Computed values

TaHf2Ge2 [P4/mbm] / HSE / DOS near EF (about ±0.2 eV) 0.289 states/eV per atom
Ni6Mn [C2/m] / GGA-PBEsol / DOS near EF (about ±0.2 eV) 1.471 states/eV per atom / spin polarization near the Fermi level -32.13 % / largest atomic spin magnetic moment 2.607 μB
MoCl3 [Pm-3m], at 0.5 GPa / MS-PBEl / DOS near EF (about ±0.2 eV) 1.167 states/eV per atom / mean Fermi velocity ⟨vF⟩ 3.523 10⁵ m/s
MnFe2Al3 [Cmmm], at 2 GPa / LDA / DOS near EF (about ±0.2 eV) 0.996 states/eV per atom / spin polarization near the Fermi level -58.73 % / largest atomic spin magnetic moment 1.994 μB
In3Rh4Sc [R-3m] / HSE (remark: doubtful: the average over energy may be far from the value at the Fermi level itself, and can even change the other way) / DOS near EF (about ±0.2 eV) 0.288 states/eV per atom
GaCu2PtSc4 [R-3m] / r²SCAN / DOS near EF (about ±0.2 eV) 0.653 states/eV per atom / VRH shear modulus G 46.39 GPa / E_VRH 121.4 GPa / elastic stiffness coefficient c11 173.9 GPa / elastic stiffness coefficient c12 78.84 GPa / elastic stiffness coefficient c13 63.11 GPa
Ag2LiPt5 [I4/mmm], +1.5% (001) biaxial strain / GGA-PBEsol / DOS near EF (about ±0.2 eV) 0.638 states/eV per atom / energy relative to the unstrained structure 4.566 meV/atom / average in-plane stress (tensile positive) 3.377 GPa
Ca2MoO4 [I4/mmm], on the lattice of Sr2MoO4 / GGA-PBEsol / DOS near EF (about ±0.2 eV) 0.329 states/eV per atom
Re4Cr3 [I4/mmm], +1.5% shear deformation between [100] and [001] / r²SCAN / DOS near EF (about ±0.2 eV) 0.964 states/eV per atom / energy relative to the unstrained structure 1.366 meV/atom / stress in shear 2.215 GPa
Sb2Al2NAs3 [P-4m2] / GGA-PBEsol / DOS near EF (about ±0.2 eV) 0.409 states/eV per atom
Ir2V3Ti3 [R32] / HISS / DOS near EF (about ±0.2 eV) 0.549 states/eV per atom
Mg3InTe4 [Cmmm] / GGA-PBEsol / DOS near EF (about ±0.2 eV) 0.178 states/eV per atom
Cu2Rh3Lu3Mg [Amm2], +1.6% (001) biaxial strain / r²SCAN / DOS near EF (about ±0.2 eV) 0.408 states/eV per atom / energy relative to the unstrained structure 3.823 meV/atom / average in-plane stress (tensile positive) 2.351 GPa
Ni3Al [Cmmm] / rSCAN / DOS near EF (about ±0.2 eV) 0.801 states/eV per atom
cubic double perovskite barium iron molybdate / mBEEF / DOS near EF (about ±0.2 eV) 0.197 states/eV per atom / spin polarization near the Fermi level -100 % / largest atomic spin magnetic moment 3.886 μB [lab value: ordered moment = 4.1 μB (for Fe, 10 K, neutron powder diffraction)]
niobium diboride [P6/mmm], using the WB2 cell parameters / HSE / DOS near EF (about ±0.2 eV) 0.286 states/eV per atom / mean Fermi velocity ⟨vF⟩ 10.13 10⁵ m/s / VRH shear modulus G 235.6 GPa / E_VRH 583.1 GPa / elastic stiffness coefficient c11 755.5 GPa / elastic stiffness coefficient c12 144.4 GPa [lab value: unstrained NbB2 (P6/mmm): Young's modulus = 637.43 GPa (293 K)]
Ag2In2GaSn3 [C222], +2% biaxial strain in the (100) plane / v2-sregTM (remark: doubtful) / DOS near EF (about ±0.2 eV) 0.347 states/eV per atom
ordered Ti2NiSi1.5Ge0.5 [Amm2], using the Ti4Pd2Si3Ge cell parameters / HSE / DOS near EF (about ±0.2 eV) 0.329 states/eV per atom
Au2TlSb [P4/mmm] / r2SCAN-L / DOS near EF (about ±0.2 eV) 0.441 states/eV per atom / mean Fermi velocity ⟨vF⟩ 9.380 10⁵ m/s
MoLiPO [Pmma], -2.4% (100) biaxial strain / GGA-PBEsol (remark: doubtful: the k-mesh, or the interpolation on it, may be too coarse) / DOS near EF (about ±0.2 eV) 0.630 states/eV per atom
AlTa4Ge [I422] / vdW-DF3-opt2 / DOS near EF (about ±0.2 eV) 0.614 states/eV per atom
Ni2YMg [P6_3/mmc] / GGA-PBEsol / DOS near EF (about ±0.2 eV) 0.551 states/eV per atom
SnAg2Mn [Fm-3m] / optB86b-vdW+SOC / DOS near EF (about ±0.2 eV) 0.366 states/eV per atom / largest atomic spin magnetic moment 3.883 μB / largest magnitude of the atomic orbital moment μL 0.016 μB
Pt6Se [R-3m] / GGA-PBEsol / DOS near EF (about ±0.2 eV) 0.644 states/eV per atom